Measurements on TaLiO3 (rhombohedral, R3c) find a formation enthalpy of -1416 kJ/mol (powder, 298 K, oxide melt solution calorimetry with thermochemical cycle). Calculations on TaLiO3 (Cmcm) with DFT-PBEsol yield an E_form of -2.60 eV/atom.
With DFT-PBE, we obtain for MoReS2Se2 (P-6m2) (remark: doubtful: it includes the strain energy of another functional's geometry) an E_form of -0.45 eV/atom.
With DFT (LDA), we obtain for Cu2MgO4 (I4_1/a) an E_form of -1.31 eV/atom.
Calculations on ScAlO3 (R-3) with DFT-PBE (remark: doubtful: it includes the strain energy of another functional's geometry) yield an E_form of -3.17 eV/atom.